Measurements on KV4O10 (Cmcm) find a volume of 13.26 Å³/atom (diffraction). At the DFT (LDA) level, KV<sub>4</sub>O<sub>10</sub> in Cmcm shows an average volume per atom of 12.4 Å^3/atom.
When LiCrGe2O6 (P21/c) is measured, the volume is 10.79 Å³/atom (295 K, diffraction). At the revPBE+D3 level, LiCrGe2O6 in P21/c shows an average volume per atom of 10.9 Å^3/atom.
At the revPBE+D3 level, boron subphosphide (B<sub>6</sub>P) in R-3m shows an average volume per atom of 8.5 Å^3/atom.
Experiment gives Na2SO3 (P-3) a volume of 13.10 Å³/atom (diffraction). At the r2SCANh level, disodium sulfite (Na<sub>2</sub>SO<sub>3</sub>) in P-3 shows an average volume per atom of 12.9 Å^3/atom.
Experimentally, Nd2Ti2O7 (P21) has a volume of 12.25 Å³/atom (diffraction). According to DFT-HSE06, neodymium dititanate (Nd<sub>2</sub>Ti<sub>2</sub>O<sub>7</sub>) in P2<sub>1</sub> has an average volume per atom of 12.3 Å^3/atom.
According to revPBE+D3, scheelite-type europium(II) tungstate (remark: D3 may have made this false) has an average volume per atom of 14.3 Å^3/atom.
In the lab, Na2Mg(CO3)2 (R-3) shows a volume of 10.54 Å³/atom (diffraction). At the DFT-PBEsol level, eitelite Na<sub>2</sub>Mg(CO<sub>3</sub>)<sub>2</sub> shows an average volume per atom of 10.5 Å^3/atom.
Experimentally, Tl2Ba2CaCu2O8 (I4/mmm) has a volume of 14.52 Å³/atom (diffraction). At the vdW-DF3-opt2 level, TBCCO-2212 (Tl<sub>2</sub>Ba<sub>2</sub>CaCu<sub>2</sub>O<sub>8</sub>) in I4/mmm shows an average volume per atom of 14.7 Å^3/atom.
In the lab, K3Ta2AsSe11 (Cc) shows a volume of 27.78 Å³/atom (diffraction). According to DFT-r2SCAN, K<sub>3</sub>Ta<sub>2</sub>AsSe<sub>11</sub> in Cc has an average volume per atom of 28.9 Å^3/atom.
In experiments on Y3Sc2Al3O12 (Ia-3d), the volume is 11.55 Å³/atom (diffraction). At the HSEsol level, YSAG (yttrium scandium aluminium garnet) shows an average volume per atom of 11.4 Å^3/atom.
Measurements on CdSO4 (Pmn21) find a volume of 12.12 Å³/atom (diffraction). At the PET-OMATPES (a learned potential that was trained on r2SCAN), at its own relaxed structure and not DFT's level, alpha-anhydrous cadmium sulfate shows an average volume per atom of 12.2 Å^3/atom.
As measured, BAs (F-43m) has a volume of 13.63 Å³/atom (diffraction). According to optB88-vdW, cubic boron monoarsenide in F-43m has an average volume per atom of 13.9 Å^3/atom.
In the lab, PtTe (R-3m) shows a volume of 22.65 Å³/atom (diffraction). According to r2SCAN0, PtTe in R-3m has an average volume per atom of 23.0 Å^3/atom.
According to revPBE, Eu<sub>2</sub>ZnGe<sub>2</sub>OS<sub>6</sub> in P-42<sub>1</sub>m has an average volume per atom of 23.8 Å^3/atom.
In experiments on AuSn (P63/mmc), the volume is 22.35 Å³/atom (diffraction). At the DFT-HSE06 level, δ-AuSn in P63/mmc shows an average volume per atom of 23.1 Å^3/atom.
Measurements on NaAlGe (P4/nmm) find a volume of 21.46 Å³/atom (diffraction). According to OFR2, NaAlGe in P4/nmm has an average volume per atom of 20.9 Å^3/atom.